First-principles data

DFT (r2SCAN) run on akimotoite (MgSiO3) finished: volume = 8.7 Å³/atom [measured: volume 8.75 Å³/atom (diffraction)]
PET-MAD-S 1.6 (machine-learned potential) run on Sc2Ru3Sn (#65) finished: formation enthalpy = -0.55 eV atom⁻¹
CAM-B3LYP run on zincblende InP finished: calculated electronic band gap = 3.75 eV [measured: band gap 1.35 eV (cubic (-43m))]
M11 run on AlBN2 (#160), +1.6% uniaxial strain along [0001], other dimensions held finished: calculated electronic band gap = 9.59 eV
OFR2 run on HfNiPb (F-43m) finished: formation enthalpy = -0.41 eV atom⁻¹
HISS run on Ti2PtAl3 (#166) (remark: doubtful: a missing or small moment may come from starting with too little spin, or none; without LO-TO splitting) finished: highest-frequency Γ mode without LO–TO splitting = 554 cm-1
DFT (r2SCAN) run on GaAl3N2As2 (#156) finished: volume = 16.3 Å³/atom
EAM (force field) run on Au3Pd (#69) finished: maximum zone-centre vibrational frequency of the computational cell = 148.2 cm-1
HSE06+D3(BJ) run on Ge4S5Se3 (#6), on the lattice of Pt4S5Se3 (remark: doubtful: it relaxed to a cell whose proportions differ from the given one's by over 8%) finished: mean density of states in a window of roughly ±0.4 eV centred on E_F = 0.112 states/eV per atom
DD-RSH-CAM run on Na2HfO3 (#15) finished: calculated min. direct gap = 7.328 eV
DFT (PBEsol) run on Cu3Sn2Pb (#155) finished: mean density of states in a window of roughly ±0.4 eV centred on E_F = 0.354 states/eV per atom
DFT (PBEsol) run on SrWO4 (#166) (remark: without LO-TO splitting) finished: highest-frequency Γ mode without LO–TO splitting = 814 cm-1 [measured: SrWO4 (I41/a): highest zone-centre phonon 921 cm⁻¹ (room-temperature Raman scattering)]